1. ZrN in Immm, #71: PBE density of states within about 0.4 eV of the Fermi level 0.335 states/eV per atom, Drude plasma energy (mean over directions) 8.684 eV, resistivity times mean free path, ρλ (mean over directions) 6.741 10⁻¹⁶ Ω m² [experimental value: ZrN (Fm-3m): plasma energy = 8.07 eV (film, 295 K, Drude-Lorentz fit to published optical spectra)]
2. fluorite-type PtAl₂(111) in Fm-3m, #225, 13.6 Å film: PBEsol surface energy 1.31 J/m²